Computed values

1. Rh3Cd2Sb [P-3m1], with the lattice vectors of Rh3Zn2Sb: PBEsol lowest zone-center optical phonon frequency (negative if imaginary) 112.6 cm^-1
2. cinnabar-type HgSe: PBEsol (remark: without LO-TO splitting) highest optical phonon frequency at Γ 210 cm^-1 [observed: HgSe (F-43m): highest zone-centre phonon = 132 cm⁻¹ (far-infrared reflectivity)]
3. Mg2ZrN2 [P-3m1]: PBEsol lowest zone-center optical phonon frequency (negative if imaginary) 171.6 cm^-1
4. AgZn5 [P-62m]: LDA mean atomic volume 13.8 Å³ per atom